First-principles data

- NbMoSe<sub>4</sub> [P-6m2, #187], antimony incorporated on the selenium sublattice (Sb<sub>Se</sub>) (next to 3 Nb), 1 in 16: PET-OMat-S (machine-learned potential) (remark: doubtful: it includes the strain energy of another functional's geometry) substitution energy 1.90 eV
- Hf<sub>2</sub>Al<sub>3</sub>(100) surface [Fdd2, #43], 7.1 Å film: r²SCAN density of states within about 0.2 eV of the Fermi level 0.706 states/eV per atom
- TiSnSe<sub>4</sub> [P2/m, #10], sheet, 2 layers: PBE+D3(BJ) cleavage energy 0.43 J/m2
- ordered Ba<sub>2</sub>Hf<sub>0.5</sub>Zr<sub>0.5</sub>PbO<sub>6</sub> [I4/mmm, #139]: HSE06 calculated band gap 1.51 eV
- RhCo [R-3m], (10-10) surface, 3.8 Å film: PET-OMat-S (machine-learned potential) surface energy 2.26 J/m2
- Mn<sub>3</sub>CuAu<sub>2</sub>Sn<sub>2</sub> [Amm2, #38]: AM05 density of states within about 0.4 eV of the Fermi level 0.726 states/eV per atom, spin polarisation near the Fermi level -34.49 %, largest spin moment on one atom 3.332 μB
- tantalum disulfide [R-3m, #166], sheet, 5 layers: LDA work function 5.35 eV; vs expt.: TaS2 (P63/mmc): work function 5.6 eV
- B2 ScAg(110) surface [Pm-3m, #221], 14.6 Å film: GGA-PBE surface energy 1.11 J/m2
- GeSi<sub>4</sub>C(11-20) surface [P3m1, #156], 7.2 Å film: GGA-PBEsol density of states within about 0.2 eV of the Fermi level 0.241 states/eV per atom
- ordered Sn<sub>0.2</sub>Si<sub>0.8</sub>C [R3m, #160], neutral carbon on the silicon site (C<sub>Si</sub>) (site 4 of 4), 30-atom cell, from the pure elements: r²SCAN (remark: doubtful: it includes the strain energy of another functional's geometry) formation energy 4.41 eV
- PdAu(10-10) surface [R-3m, #166], 6.5 Å film: GGA-PBE calculated band gap 0.00 eV
- alpha-AgF2 [Pbca], sheet, 4 layers: LDA work function 7.13 eV
- PtPdSi [I-4m2, #119], neutral palladium-site vacancy (V<sub>Pd</sub>), 24-atom cell, from the pure elements: PET-MAD-S 1.6 (machine-learned potential) (remark: doubtful) formation energy 1.39 eV
- MoSi2-type Hf2Cu [I4/mmm], Zr substituting for Hf, under -0.8% of biaxial strain in the (001) plane, 25% Zr: GGA-PBEsol density of states within about 0.4 eV of the Fermi level 0.632 states/eV per atom
- In2BP2As [I-4m2], (100) surface, 3.8 Å film: GGA-PBE electron affinity 4.02 eV
- MoGeSi(110) surface [I4mm, #107], 11.6 Å film: r²SCAN work function 4.13 eV
- Cd3F2BrCl3 [Fmm2]: SevenNet-0 (machine-learned potential) volume 29.2 Å³/atom
- tin ditelluride [I4<sub>1</sub>/amd, #141], neutral tellurium-site vacancy (V<sub>Te</sub>), 24-atom cell, Sn-rich: r²SCAN formation energy -0.10 eV
- MnPtNi<sub>6</sub> [Fm-3m, #225], iron incorporated on the manganese sublattice (Fe<sub>Mn</sub>), 1 in 4: GGA-PBEsol density of states within about 0.4 eV of the Fermi level 1.183 states/eV per atom, spin polarisation near the Fermi level -35.44 %, net spin moment of the cell 29.05 μB, largest spin moment on one atom 3.465 μB
- HfTiN [Cmmm]: GGA-PBEsol lowest optical phonon at the zone centre (negative if imaginary) 53.78 cm⁻¹
- ordered Ga<sub>0.5</sub>Al<sub>1.5</sub>O<sub>3</sub> [R3, #146], silicon incorporated on the aluminum sublattice (Si<sub>Al</sub>) (site 1 of 3), 1 in 12: GGA-PBEsol lattice constant a 4.851 Å, lattice constant c 13.16 Å, mean distance from the doped site to its 6 nearest neighbours 1.828 Å, change in volume per atom 1.096 %
- CsCl-type MnV(110) surface, 10.1 Å film: PET-OMat-S (machine-learned potential) surface energy 2.95 J/m2
- HfZrTi6O16 [P1]: GGA-PBE (remark: doubtful: the cells may differ in a second way, such as a distortion that only some of them made, so their differences needn't come from the stated change) mean distance to the nearest neighbour 1.935 Å
- ordered GaP<sub>0.8</sub>Sb<sub>0.2</sub>(100) surface [Imm2, #44], 4.0 Å film: GGA-PBEsol ionization energy 5.38 eV
- HfIrSi<sub>2</sub>(100) surface [Pmn2<sub>1</sub>, #31], 4.0 Å film: GGA-PBE surface energy 1.51 J/m2
- ordered Mg<sub>0.2</sub>Zn<sub>0.8</sub>S [R3m, #160]: PET-OMat-S (machine-learned potential) bulk modulus 66 GPa
- ordered NiGe<sub>0.5</sub>Si<sub>0.5</sub> [Pmc2<sub>1</sub>, #26]: optB88-vdW density of states within about 0.2 eV of the Fermi level 0.282 states/eV per atom
- PtCu<sub>2</sub> [P2<sub>1</sub>/m, #11]: GGA-PBEsol volume 12.8 Å³/atom
- zinc chromite [I4<sub>1</sub>/amd, #141], fluorine incorporated on the oxygen sublattice (F<sub>O</sub>), 1 in 16: r²SCAN lattice constant a 5.942 Å, lattice constant c 8.282 Å, mean distance from the doped site to its 4 nearest neighbours 2.148 Å, change in volume per atom 1.677 %
- Pt2Si3 [P63/mmc], (0001) surface, 18.0 Å film: GGA-PBEsol density of states within about 0.2 eV of the Fermi level 0.305 states/eV per atom
- layered LiCoO2 [R-3m], neutral Li interstitial, 28-atom cell: GGA-PBEsol largest shift of a host atom 0.417 Å
- mitrofanovite Pt3Te4 [R-3m], (10-11) surface, 6.9 Å film: GGA-PBE work function 4.74 eV